First-principles data

[DFT-PBEsol] AlB2-type ThAl₂, +2.4% uniaxial strain along [0001], other dimensions held: average DOS within approximately ±0.2 eV of the Fermi level = 0.231 states/eV per atom, mean Fermi velocity ⟨v_F⟩ = 4.169 10⁵ m/s, strain-induced change in total energy = 3.992 meV/atom, longitudinal stress in uniaxial tension (+) or compression (−) = 2.321 GPa
[DFT (r2SCAN)] KScNb2O6 (space group Amm2) (remark: doubtful: it includes the strain energy of another functional's geometry): ΔE_f = -2.77 eV per atom
[DFT (LDA)] γ-Si3N4 (space group Fd-3m): computed bandgap energy = 3.32 eV [experimental value: band gap 5.05 eV]
[AM05] trigonal RhCo₂Ag (space group P3m1, No. 156): total magnetic moment per atom = 0.95 Bohr magnetons per atom
[MACE-MPA-0 (machine-learned potential)] orthorhombic PdSn (space group Pnma, No. 62): average volume per atom = 19.9 A^3/atom [experimental value: volume 18.74 Å³/atom (diffraction)]
[DFT (r2SCAN)] rhombohedral LaY (space group R3m, No. 160), -0.5% biaxial strain in the (0001) plane: average volume per atom = 34.9 A^3/atom
[GFN1-xTB (tight binding)] hexagonal NbW₃Se₈ (space group P6̄m2, No. 187): average DOS within approximately ±0.4 eV of the Fermi level = 0.291 states/eV per atom, modulus of rigidity (Hill average) = 29.51 GPa, modulus of elasticity (Hill average) = 74.99 GPa, second-order elastic constant C11 = 154.3 GPa, second-order elastic constant C12 = 28.43 GPa, second-order elastic constant C13 = 13.91 GPa
[DFT-PBEsol] MoAl2 (space group Fm-3m) (remark: doubtful): maximum atom-resolved spin moment = 0.576 μB
[DFT-PBEsol] monoclinic TaVSe₅ (space group Pm, No. 6) (remark: doubtful: it includes the strain energy of another functional's geometry): ΔE_f = -0.34 eV per atom
[rev-vdW-DF2] monoclinic ordered GeS₀.₅Se₀.₅ (space group P2₁/c, No. 14): electron band mass = 0.26 mₑ
[TPSS] hexagonal Hf₃CN₂ (space group P6₃22, No. 182), +0.8% biaxial strain in the (0001) plane: average DOS within approximately ±0.4 eV of the Fermi level = 0.281 states/eV per atom
[r2SCAN+SOC] MoReS6 (space group P4/m), at 6 GPa: average DOS within approximately ±0.2 eV of the Fermi level = 0.321 states/eV per atom
[DFT-PBE] trigonal InBP₂ (space group P3m1, No. 156) (remark: without LO-TO splitting): top zone-centre optical mode = 691 cm^-1
[r2SCAN+rVV10] rhombohedral ScGeSbTe₄ (space group R3m, No. 160), -1% biaxial strain in the (0001) plane: (0001) out-of-plane strain = 0.982 %
[DFT-PBE] monoclinic SnZnGe₂N₄ (space group Cm, No. 8) (remark: doubtful: it includes the strain energy of another functional's geometry): ΔE_f = 0.26 eV per atom
[MACE-MPA-0 (machine-learned potential)] tetragonal NaLaTi₂O₆ (space group P4/mmm, No. 123): modulus of rigidity (Hill average) = 95.52 GPa, modulus of elasticity (Hill average) = 245.3 GPa, VRH Poisson's ratio = 0.284, longitudinal wave velocity of the polycrystalline aggregate = 8.030 km/s, transverse acoustic velocity v_T in polycrystalline form = 4.411 km/s, Debye temperature Θ_D from the average sound velocity = 640.1 K